| Crystal | Space group | System | experiment | Theory | Result |
|---|---|---|---|---|---|
| SrLa3SbSe4 | P4/nmm, tetragonal | - | - | r²SCAN | ΔE_f -2.10 eV atom⁻¹ |
| La2InN3 | Cmc21, orthorhombic | - | - | the learned potential PET-MAD, at its own relaxed structure and not DFT's | mean atomic volume of the MLFF-optimized structure 19.05 Å^3/atom; formation energy ΔE_f with structures relaxed and evaluated by a machine-learned interatomic potential -1.021 eV atom⁻¹; ML-potential decomposition energy (negative if stable, all structures relaxed with the same potential) 90 meV atom⁻¹ |
| Cs2MnGaO4(OH)4 | I-4, tetragonal | - | - | r2SCAN+rVV10 | mean atomic volume 16.3 Å^3/atom |
| CaAl2O4 | P21/m, monoclinic | - | - | the RPA on the bulk modulus (on r2SCAN's orbitals) | B_RPA 169 GPa |
| Pb2ScOsO6 | R3 | - | - | r²SCAN | shear elastic modulus 21 GPa; E-modulus 50 GPa |
| VGe | Pm-3m, cubic | non-spin-polarized | - | r²SCAN | ρ 7.30 g/cm^3; E_coh 4.20 eV atom⁻¹; N(E_F) 1.061 per eV per atom |
| SrCu3O3 | I-4m2, tetragonal | - | - | r²SCAN | maximum local magnetic moment 0.24 μB; saturation magnetization 0.00 T; magnitude of the spin polarization at the Fermi level 0.00 %; E(lowest non-FM order) − E(FM) -13 meV per magnetic atom |
| Zr7NbCoPd8Pb8 | R3m, rhombohedral | - | - | r²SCAN | mean atomic volume 21.4 Å^3/atom |
| AgInSe2 | R-3m | - | AgInSe2 (I-42d): volume 27.27 Å³/atom (diffraction) | r²SCAN | mean atomic volume 22.6 Å^3/atom |
| CuFe5O8 | F-43m, cubic | - | - | r2SCAN+U | shear elastic modulus 67 GPa; E-modulus 180 GPa |
| HfFe3 | R-3m, rhombohedral | - | - | r2SCAN with spin-orbit coupling in second variation | r2SCAN m_orb at the site with the largest local moment 0.035 μB |
| CaC2 | P2, monoclinic | - | CaC2 (CaC2-I, tetragonal, I4/mmm): bulk modulus 62 GPa (powder, in situ high-pressure XRD) | r²SCAN | B_0 47 GPa |
| FeNb5O14 | P-1 | - | - | HSE | theoretical E_g 3.22 eV |
| YBO3 | Pnma, orthorhombic | - | - | r²SCAN | shear elastic modulus 55 GPa; E-modulus 145 GPa |
| Mo2ReO8 | C2/m, monoclinic | - | - | r2SCAN+U | ΔE_f -1.83 eV atom⁻¹ |
| VMo2O5 | Cc | - | - | r2SCAN+U | ρ 5.78 g/cm^3; decomposition energy (negative if stable) 38 meV atom⁻¹ |